Computed values

When Co2NiSn2S2 (space group C2/m) is calculated with DFT-PBEsol, the lattice constant a is 9.163 Å, the lattice constant b is 5.324 Å, the lattice constant c is 5.335 Å, the density is 7.470 g/cm³, the mean distance to the nearest neighbour is 2.291 Å and the β of the conventional cell is 125.2 °.

When CrTi4NbN6 (space group P-3m1) (+1% [0001] uniaxial strain, lateral dimensions fixed) is calculated with DFT-PBEsol, the density of states within about 0.4 eV of the Fermi level is 0.442 states/eV per atom, the spin polarisation near the Fermi level is 4.30 %, the largest spin moment on one atom is 2.157 μB, the energy relative to the unstrained cell is 1.305 meV/atom and the uniaxial stress, positive in tension is 4.638 GPa.

In the lab, unstrained HfO2 (P21/c) shows a volume of 11.53 Å³/atom (diffraction). When HfO2 (space group Pca21) (-2.4% uniaxial strain along [010]) is calculated with vdW-DF, the volume is 11.6 Å³/atom.

We ran GW (G0W0 from PBE) on lanthanum yttrium oxide (space group P3m1) (-1.2% equibiaxial strain in (11-20)) and found that its calculated smallest direct gap is 5.875 eV.

We ran PET-OMat-S (machine-learned potential) on corundum-type titanium sesquioxide (+1% equibiaxial strain in (0001)) and found that its energy relative to the unstrained cell is 1.591 meV/atom and its mean in-plane stress, positive in tension is 2.377 GPa.

When NaPF6 (space group R-3) is calculated with DFT-PBEsol, the static dielectric constant is 3.6.

In experiments on SnTe (Fm-3m), the volume is 31.45 Å³/atom (diffraction). When rock-salt SnTe (space group Fm-3m) is calculated with AM05, the volume is 31.2 Å³/atom.

When Sn2CGe (space group Pm) (at 12 gigapascals) is calculated with DFT-PBEsol, the longest distance from Ge to its first shell of neighbours is 2.097 Å and the change in volume is -12.66 %.